Computed values

- stishovite (SiO2) [P42/mnm]: PBE+U mean atomic volume 8.0 Å3/atom [experiment: volume 7.75 Å³/atom (diffraction)]
- Al1 Co1 N2 Ti4 [P-6m2]: WC mean atomic volume 12.2 Å3/atom
- Ge6 O8 Si1 [P63mc]: PBEsol mean atomic volume 15.9 Å3/atom
- aktashite (Cu6Hg3As4S12), uniaxially strained by -3% along [0001]: r2SCAN+D3(BJ) mean atomic volume 19.8 Å3/atom [experiment: unstrained Cu6Hg3As4S12 (R3): volume 20.31 Å³/atom (diffraction)]
- Al1 Cd1 [Fd-3m]: LDA mean atomic volume 18.9 Å3/atom
- Al1 B1 In6 N2 P6 [Imm2]: PET-OMAD-S+D3(BJ) (machine-learned potential) mean atomic volume 19.6 Å3/atom
- Ag2 Ba2 Bi1 P1 [P-6m2]: PBEsol mean atomic volume 28.7 Å3/atom
- Ag1 K5 Se3 [P-62m]: PET-OMat-S (machine-learned potential) mean atomic volume 37.8 Å3/atom
- ThCr2Si2-type KNi2Se2 [I4/mmm], at p = 3 GPa: r2SCAN mean atomic volume 18.8 Å3/atom [experiment: KNi2Se2 (I4/mmm) at ambient pressure: volume 20.49 Å³/atom (diffraction)]
- C2 Ta1 Zr1 [P4/mmm]: PBE mean atomic volume 12.0 Å3/atom
- As1 K1 Mn1 O4 [Pna21]: PBE+U mean atomic volume 17.2 Å3/atom
- N4 Ta2 V1 Zr1 [Cmmm], at p = 3 GPa: PW91 (remark: doubtful) mean atomic volume 10.6 Å3/atom